Simulation summary

compound & symmetry & system & functional & remark & result & observed \\
\hline
Hf$_2$Ge (101) & I4/mcm & 10.2 Å film & LDA & - & density of states within about 0.2 eV of the Fermi level 0.684 states/eV per atom & - \\
Zr$_2$S$_3$ & P$\bar{3}$1c & neutral $\mathrm{Vac_{S}}$ center, 40-atom cell, Zr-rich & MS0 & doubtful: it includes the strain energy of another functional's geometry & formation energy 1.3 eV & - \\
PtPd$_6$Au & P4/mmm & $\mathrm{Ir_{Pt}}$ center, 1 in 4 & HSE06 & - & density of states within about 0.4 eV of the Fermi level 1.001 states/eV per atom & - \\
CdHgZn$_3$Te$_5$ & Cm & neutral $\mathrm{Hg_{i}}$ center, 30-atom cell, from the pure elements & HSE06 & - & formation energy 1.9 eV & - \\
La$_4$Zn$_3$Ga (11$\bar{2}$0) & R$\bar{3}$m & 13.1 Å film & PBEsol & doubtful: the cell's symmetry or starting geometry may have kept it from a lower structure & surface energy 0.9 J/m2 & - \\
Ca2Au2Zn & P4/mbm & (100) surface, 3.7 Å film & HSE06 & doubtful & density of states within about 0.2 eV of the Fermi level 0.297 states/eV per atom & - \\
Ba2La2Si3Ge & Cm & - & PBEsol & - & formation energy -0.7 eV/atom & - \\
CsO$_4$Br (001) & I4$_1$/amd & 18.5 Å film & HSE06 & - & electron affinity 2.7 eV & - \\
HFeO$_2$ & P1 & neutral $\mathrm{Vac_{O}}$ center (site 4 of 4), 32-atom cell, from the pure elements & rVV10 & - & formation energy 3.7 eV & - \\
Fe2RhAu & I4/mmm & - & r2SCAN & - & net magnetic moment 1.8 μB/atom & - \\
HfZr$_2$NbN$_4$ & P4/mmm & - & SG4 & - & theoretical band gap 0.0 eV & - \\
Cd$_2$P$_3$I (010) & C2/c & 4.6 Å film & HSE06 & - & theoretical smallest direct gap 0.987 eV & bulk Cd2P3I (Cc): band gap = 1.83 eV \\
Ga$_3$Al$_2$P$_2$Sb$_3$ (010) & Cm & 8.3 Å film & OFR2 & doubtful: it includes the strain energy of another functional's geometry & surface energy 0.7 J/m2 & - \\
Sc$_3$ZnAl$_2$ & P4/mmm & $\mathrm{Ga_{Zn}}$ center, 1 in 4 & r2SCAN+D3(BJ)-ATM+SOC & - & density of states within about 0.4 eV of the Fermi level 0.491 states/eV per atom & - \\
CaZrP & P4/nmm & - & PET-OMat-S (machine-learned potential) & - & formation energy -0.9 eV/atom & - \\
FePd$_2$Au (110) & P4/mmm & 5.9 Å film & HSE06 & - & theoretical band gap 0.0 eV & - \\
Rh$_2$Ni$_2$AsP & P4mm & $\mathrm{Sb_{As}}$ center, 1 in 4 & PBEsol+DMFT & - & largest lasting moment of a d shell in the paramagnet 0.038 μB; largest instantaneous moment of a d shell 1.197 μB & - \\
zinc diarsenide (001) & P4$_3$2$_1$2 & 4.8 Å film & PBEsol+U & doubtful: it includes the strain energy of another functional's geometry & surface energy 0.4 J/m2 & - \\
Rh$_7$Pt & Fm$\bar{3}$m & $\mathrm{Ag_{Pt}}$ center, 1 in 4 & r2SCAN & - & lattice constant a 7.644 Å; mean distance from the doped site to its 12 nearest neighbours 2.731 Å; change in volume per atom 0.346 % & - \\
SrZn$_2$Al$_2$ (100) & I4/mmm & 8.4 Å film & r2SCAN & doubtful & density of states within about 0.2 eV of the Fermi level 0.434 states/eV per atom & - \\
V$_6$IrAl & Pm$\bar{3}$ & - & WC & - & density of states within about 0.4 eV of the Fermi level 1.005 states/eV per atom & - \\
Hf$_2$RhZn & - & (110)-cut slab, about 9 Å thick, with Ir for the outermost Rh & r2SCAN & - & density of states within about 0.2 eV of the Fermi level 0.672 states/eV per atom & - \\
W$_2$Pt$_4$Ni$_3$ (001) & C2/m & 15.1 Å film & HSE06 & - & density of states within about 0.2 eV of the Fermi level 0.367 states/eV per atom & - \\
Sn3TeSe3 & P21/m & - & optB86b-vdW & - & density of states within about 0.4 eV of the Fermi level 0.381 states/eV per atom & - \\
Zr$_5$Se$_4$ (110) & I4/m & 7.3 Å film & BEEF-vdW & doubtful & density of states within about 0.2 eV of the Fermi level 0.483 states/eV per atom & - \\
ordered Sn$_{0.5}$Ge$_{0.5}$ (001) & Pmma & 6.2 Å film, hydrogen-capped & r2SCAN & - & surface energy relative to the bulk and H2 molecules 0.853 J/m² & - \\
SrPdIn (10$\bar{1}$0) & P$\bar{6}$2m & 19.6 Å film & HSE06 & - & theoretical band gap 0.0 eV & - \\
Ta$_2$Nb$_3$C$_4$ & C2/m & neutral $\mathrm{Ta_{Nb}}$ center (6-fold site), 27-atom cell, from the pure elements & GAM & doubtful: it includes the strain energy of another functional's geometry & formation energy -0.1 eV & - \\
Cs$_2$SnBr$_4$I$_2$ (100) & I4/mmm & 7.9 Å film & PBEsol & - & ionization energy 6.3 eV & - \\
orthorhombic perovskite scandium aluminate & - & $\mathrm{Li_{Al}}$ center, 1 in 8 & PBEsol & doubtful: the moment doesn't fit the electron count, so bands are partly filled on this k-mesh & theoretical widest gap near the Fermi level 4.590 eV; theoretical gap between filled and empty levels 0.000 eV & - \\
CuZn$_{15}$ & P$\bar{6}$m2 & neutral $\mathrm{O_{i}}$ center, 48-atom cell & PBEsol & - & density of states within about 0.4 eV of the Fermi level 0.198 states/eV per atom & - \\
Pd6Zn2B & - & (111) film, about 9 Å thick (on the ordered crystal's own axes) & vdW-DF-cx & doubtful & density of states within about 0.2 eV of the Fermi level 0.239 states/eV per atom & - \\